Simulation summary

orthorhombic K2 Pt1 Te2 (Immm) was studied in r²SCAN, where its formation enthalpy equals -0.96 eV per atom. Within GGA-PBEsol, tetragonal Bi2 Cu1 O4 (P4/ncc) is found to have a ρ of 8.77 g/cc and a formation energy with respect to competing phases of -9 meV atom⁻¹. When it is measured, the density is 8.64 g/cm³ (kusachiite, X-ray density). Within G0W0 with spin-orbit coupling, monoclinic Mg2 Te3 Zn1 (Cc) is found to have a computed band gap of 3.28 eV. Sr2AuSb (Fm-3m) was studied in r²SCAN, where its K_0 equals 41 GPa. tetragonal Ge1 Li2 S4 Sr1 (I-42m) was studied in HSE, where its V/N equals 21.0 Å^3/atom. Experimentally, Ge1 Li2 S4 Sr1 (I-42m) has a volume of 20.73 Å³/atom (293 K, diffraction). rhombohedral Ag1 Al31 O48 (R3) was studied in r²SCAN (remark: the magnetic order is undecided), where its maximum local magnetic moment equals 0.77 μ_B, its volume magnetization μ_0M equals 0.03 T and its energy gain of the FM state over the most stable alternative spin configuration equals 0.0 meV per magnetic atom. Within r²SCANh, triclinic Al8 F1 H47 Li8 Rb16 (P1) is found to have a magnetic moment per atom of 0.00 μ_B/atom. orthorhombic N2 Sc1 Zr2 (Immm) was studied in r²SCAN, where its surface energy of the easiest face's energetically favored termination at the upper limit of the N chemical potential equals 1.46 J/m^2 and its work function of the most stable termination of the lowest-energy surface in the N-rich limit equals 2.90 eV. Within r²SCAN, tetragonal Fe1 Ga1 Sn1 (I4mm) is found to have a ρ of 8.20 g/cc, a formation energy with respect to competing phases of 341 meV atom⁻¹, a cohesive energy of the solid of 3.31 eV per atom and a density of states at the Fermi energy of 0.40 per eV per atom. Within r²SCANh, rhombohedral Ag8 F48 Rh1 V7 (R-3) is found to have a V/N of 14.1 Å^3/atom. Within r²SCAN+rVV10, a (11-20) slab of rhombohedral Al1 Sb1 Te1 Zn1 (R3m) is found to have a valence band maximum below the vacuum level of 5.24 eV. Within an optimally tuned hybrid with spin-orbit coupling, Zn3Al2Te6 (C2) is found to have a computed band gap of 2.46 eV.